Computed values

Experiment gives Li2In2GeS6 (Cc) a volume of 22.29 Å³/atom (296 K, diffraction). BEEF-vdW predicts that Li2In2GeS6 (Cc, #9) has a volume per atom of 24 Å^3/atom.
PBEsol predicts that GdIn3 intermetallic (Pm-3m, #221) has a volume per atom of 24 Å^3/atom.
In experiments on Rb2Cu2TiS4 (P42/mcm), the volume is 22.95 Å³/atom (153 K, diffraction). r2SCAN0 gives Rb2Cu2TiS4 (P42/mcm) a volume per atom of 23 Å^3/atom.
In the lab, AuSn (P63/mmc) shows a volume of 22.35 Å³/atom (diffraction). r2SCAN+D4 predicts that δ-AuSn has a volume per atom of 23 Å^3/atom.
As measured, Cr5Si3 (I4/mcm) has a volume of 12.18 Å³/atom (diffraction). rVV10 predicts that W5Si3-type Cr5Si3 has a volume per atom of 12 Å^3/atom.
In experiments on Tb3Fe5O12 (Ia-3d), the volume is 12.02 Å³/atom (diffraction). PBE gives terbium iron garnet (Tb3Fe5O12) a volume per atom of 12 Å^3/atom.
r2SCAN gives YbB6 (Pm-3m) a volume per atom of 10 Å^3/atom.
Measurements on Ta5Si3 (I4/mcm) find a volume of 15.76 Å³/atom (diffraction). PET-MAD (a learned potential that was trained on r2SCAN), at its own relaxed structure and not DFT's predicts that alpha-Ta5Si3 (I4/mcm) has a volume per atom of 16 Å^3/atom.
When Ga2O3 (C2/m) is measured, the volume is 10.44 Å³/atom (273 K, diffraction). LDA gives monoclinic Ga2O3 a volume per atom of 10 Å^3/atom.
vdW-DF3-opt2 predicts that Eu (Im-3m, #229) has a volume per atom of 39 Å^3/atom.
As measured, LiB3O5 (Pna21) has a volume of 9.11 Å³/atom (198 K, diffraction). LDA predicts that LBO (LiB3O5) has a volume per atom of 9 Å^3/atom.
Measurements on Tl2Ba2CaCu2O8 (I4/mmm) find a volume of 14.52 Å³/atom (diffraction). HSE06+D3 gives Tl2Ba2CaCu2O8 (I4/mmm, #139) a volume per atom of 14 Å^3/atom.